[r2SCAN+rVV10] pyrite-type MnTe2 (remark: in its own antiferromagnetic order): net moment = 0.0 μB/atom
[LAK] Br2 Co1 (#164) (remark: in its own antiferromagnetic order): net moment = 0.0 μB/atom
[r2SCAN0] h-LuMnO3 (#185): net moment = 0.3 μB/atom
[vdW-DF3-opt2] dioptase (CuSiO3·H2O) (remark: in its own antiferromagnetic order): net moment = 0.0 μB/atom
[revTPSS] L10 FePt (#123): net moment = 1.6 μB/atom; vs observed: net moment = 1.7 μB/atom
[revPBE+D3] rutile FeF2 (#136) (remark: D3 may have made this false; in its own antiferromagnetic order): net moment = 0.0 μB/atom; vs observed: FeF2 (amorphous): saturation moment per atom = 1.3 μB (film, approximate; saturated at high field, below 21 K, magnetization)
[optB88-vdW] inverse Heusler Fe2CoGa: net moment = 1.3 μB/atom; vs observed: Fe2CoGa (L2_1, Fm-3m): saturation moment per atom = 1.27 μB
[PBE0] Al3 Ce1 Ni2 (#191): net moment = 0.2 μB/atom
[vdW-DF-cx] Ba1 Fe1 O10 Si4 (#130) (remark: in its own antiferromagnetic order): net moment = 0.0 μB/atom
[r2SCAN0] perovskite EuMnO3: net moment = 0.4 μB/atom
[hybrid DFT (HSE06)] chalcopyrite MnGeP2 (remark: in its own antiferromagnetic order): net moment = 0.0 μB/atom
[vdW-DF-cx] L12 FeNi3: net moment = 1.2 μB/atom; vs observed: saturation moment per atom = 1.2 μB (Cu3Au type, 0 K, ordered state)
[revTPSS] Pd2HfGa (Fm-3m): net moment = 0.0 μB/atom
[vdW-DF2] spinel Fe2GeO4: net moment = 1.1 μB/atom
[MS2] Ga1 Nb4 S8 (#216): net moment = 0.0 μB/atom
[DFT-PBE] L12 Ni3Si: net moment = 0.0 μB/atom